Computed values

| Formula | Symmetry | System | Functional | Remark | Result | measured |
|---|---|---|---|---|---|---|
| monoclinic La2ZnNiO6 | P2_1/c | - | hybrid DFT (HSE06) | - | total magnetic moment per atom 0.00 μ_B/atom | - |
| orthorhombic Pt2MnSi | Cmcm | - | DFT (r2SCAN) | - | G-modulus 65 GPa; Young's modulus 175 GPa | - |
| Cu4SnP10 | R3m | - | r²SCAN+rVV10 | - | G-modulus 60 GPa; Young's modulus 140 GPa | - |
| perovskite HoCrO3 | - | - | r²SCANh | - | ρ_calc 8.20 g/cm^3; decomposition energy (negative if stable) -63 meV/atom | - |
| HT-TiPtGe | - | (210) face | DFT (r2SCAN) | - | surface energy per unit area 1.50 J/m^2 | - |
| rhombohedral RbSbTe2 | R-3m | - | r²SCAN+rVV10 | - | donor level depth EC − ED (hydrogenic model) 3.1 meV; hydrogenic donor radius 69.3 Å; ε_static (point-charge screening) 36.9 | - |
| TaMo2 | I4/mmm | - | RPA on RPBE's orbitals, for r²SCAN+rVV10's lowest face | - | RPA surface energy 3.30 J/m^2 | - |
| ZrMoO4 | C2/m | - | vdW-DF-cx | - | ρ_calc 6.10 g/cm^3; decomposition energy (negative if stable) 130 meV/atom | - |
| MnP-type PdGe | - | (011) face | RPBE | - | energy of hydrogen adsorption with the revised Perdew–Burke–Ernzerhof (RPBE) functional 0.03 eV | - |
| monoclinic Sr2RhZn | P2_1/m | - | DFT (r2SCAN) | - | incompressibility 32 GPa | - |
| Ti2CS MAX phase | - | (10-10) face | r²SCAN+rVV10 | - | vacuum work function 3.99 eV | - |
| orthorhombic Sc6Ni5Ru | Cmmm | (100) face, spin-paired calculation | DFT (r2SCAN) | - | vacuum work function 3.75 eV | - |
| monoclinic Sc3TeS | P2_1/m | (101) face | DFT (r2SCAN) | - | surface energy per unit area 0.86 J/m^2 | - |
| Ac2RuO6 | P21/c | - | DFT (r2SCAN) | - | theoretical min. direct gap 0.11 eV | - |
| orthorhombic CuCrO4 | Cmcm | - | r²SCAN+U | - | ρ_calc 4.23 g/cm^3; decomposition energy (negative if stable) -36 meV/atom | - |
| cubic SrTiO3 | - | - | r²SCAN+rVV10 | - | G-modulus 125 GPa; Young's modulus 309 GPa | shear modulus = 117 GPa (perovskite, isotropic aggregate), Young's modulus = 267 GPa |
| rhombohedral Fe3O2(O2)3 | R-3m | - | DFT (r2SCAN) | - | V/N 10.6 Å^3/atom | - |
| tetragonal Ir2NbAl | P4/mmm | - | DFT (r2SCAN) | - | G-modulus 142 GPa; Young's modulus 362 GPa | - |
| Ag2CrO4 | Pnma | - | hybrid DFT (HSE06) | - | Nv*K* (electrons, HSE06) 1.9; minimum eigenvalue of the electron effective mass tensor at the HSE06 level 2.56 m0; me* (HSE06, heaviest direction) 10.16 m0; minimum vertical separation between the two lowest conduction bands near the CBM (HSE06) 0.00 eV; assured Fermi surface complexity factor for electrons from HSE06 1.9; assured m*_DOS,e (HSE06) 5.64 m0 | - |
| LiTi4O8 | Cm | - | DFT (r2SCAN) | the magnetic order is undecided | site magnetic moment (max.) 0.21 μ_B; saturation magnetization 0.08 T; energy of the lowest non-ferromagnetic order relative to the ferromagnetic state 8 meV per magnetic atom | - |
| tetragonal Pr3BiO4Br4 | P4mm | - | DFT (r2SCAN) | - | V/N 21.8 Å^3/atom | - |
| MgZn2S3 | Cmc21 | interstitial O | the study of a defect (r²SCAN, against HSE06's band edges) | - | ΔHf of the defect at EF = E_VBM + Eg/2 in its most favorable growth limit 2.04 eV; interstitial formation energy at mid-gap (elemental reference) -0.56 eV | - |
| orthorhombic V2O5 | Pnma | (001) face | r²SCAN+rVV10 | - | VBM depth below vacuum 9.09 eV | - |
| triclinic ordered ZnPTe0.125SeS1.875 | P1 | - | r²SCAN+D4 | - | total magnetic moment per atom 0.00 μ_B/atom | - |
| monoclinic CoCr3Te8 | C2/m | - | r²SCAN+rVV10 | - | exfoliation energy excluding the vdW contribution 11.1 meV/Å^2 | - |
| cubic ZrRhSb | F-43m | - | DFT (r2SCAN) | - | incompressibility 149 GPa | - |
| triclinic Zn8Ti7OsN16 | P1 | - | r²SCANh | - | ρ_calc 5.56 g/cm^3; decomposition energy (negative if stable) 84 meV/atom | - |
| cubic K2Sn2S3 | I2_13 | - | r²SCAN+rVV10 | - | total magnetic moment per atom 0.00 μ_B/atom | - |
| tetragonal RhIr4 | I4/m | - | r²SCAN+rVV10 | - | total magnetic moment per atom 0.00 μ_B/atom | - |
| CuMg2IrO6 | P1 | (101) surface | DFT (r2SCAN) | may be polar | surface energy per unit area 1.08 J/m^2 | - |
| LaCu3Fe4O12 | Im-3 | - | DFT (r2SCAN) | - | site magnetic moment (max.) 3.37 μ_B; saturation magnetization 0.82 T; Fermi-level spin polarization magnitude 93 %; energy of the lowest non-ferromagnetic order relative to the ferromagnetic state 19 meV per magnetic atom | ordered moment = 4 μB (for Fe, 50 K, neutron powder diffraction) |
| orthorhombic HfZnAl | Imma | (100) face | DFT (r2SCAN) | - | vacuum work function 4.27 eV | - |